Computed values

[r²SCAN] BaSnO3 in R-3: V/N = 16.2 A^3/atom [experiment: BaSnO3 (Pm-3m): volume 13.87 Å³/atom (diffraction)]
[r²SCAN] rock-salt SeY in No. 225: formation energy = -2.01 eV/atom
[r2SCAN with spin-orbit coupling, self-consistent] ThCr2Si2-type KNi2Se2: magnetic anisotropy constant K (r²SCAN, self-consistent) = 1.017 MJ/m³, magnetocrystalline anisotropy energy (MAE) per magnetic atom from self-consistent r²SCAN calculations = 0.321 meV
[r²SCAN] zircon-type O4PSc in No. 141: formation energy = -3.16 eV/atom
[r2SCANh] MnO6Sr2Zr in No. 225: V/N = 12.3 A^3/atom
[r2SCAN+U] perovskite MnVO3 in Pnma: maximum local magnetic moment = 4.14 μB, magnetic polarization J = 0.00 T, energy of the lowest non-ferromagnetic order relative to the ferromagnetic state = -10 meV per magnetic atom
[r²SCAN] Co2HfGa in Fm-3m: formation energy = -0.46 eV/atom
[a fit to the RPA's screening (on r2SCAN's bands)] alpha-LiNOSi: range-separation parameter μ = 1.40 Å⁻¹